Calculated properties

crystal & space group & case & experiment & functional & result \\
\hline
orthorhombic stannous selenide & Pnma & +4.5% shear strain between [100] and [001] & unstrained SnSe (orthorhombic (GeS-type, Pnma)): smallest direct gap = 1.07 eV (single crystal, 20 K, photoreflectance) & r2SCANh & calculated minimum vertical band gap 1.544 eV \\
Sn$_{2}$Y$_{2}$Ba$_{2}$O & I4/mmm & on the lattice of Ba2Y2Ge2O & - & r2SCAN0 & calculated minimum vertical band gap 0.348 eV \\
C$_{12}$H$_{4}$F$_{4}$Cl$_{2}$O$_{2}$ & P$\bar{1}$ & at 1 GPa & - & r2SCAN+D3(BJ) & calculated minimum vertical band gap 1.448 eV \\
SnBa$_{5}$S$_{6}$ & C2/m & - & - & DFT-r2SCAN & calculated minimum vertical band gap 2.388 eV \\
scandium sesquitelluride & Fddd & at 1 GPa & - & DFT-HSE06 & calculated minimum vertical band gap 0.561 eV \\
sulvanite copper niobium sulfide & - & - & - & DFT-PBEsol & calculated minimum vertical band gap 2.092 eV \\
LaCN$_{2}$Cl & P2$_{1}$/m & - & - & HSE06@PBE & calculated minimum vertical band gap 5.751 eV \\
calcium difluoride & Fm$\bar{3}$m & -1% uniaxial strain along [111] & unstrained CaF2 (Fm-3m): smallest direct gap = 12.1 eV (far-UV reflectance) & DFT-HSE06 & calculated minimum vertical band gap 9.633 eV; hole effective mass (harmonic mean over directions) 1.952 m₀; strain energy 0.380 meV/atom; stress along the uniaxial loading direction (positive for tension) -0.886 GPa \\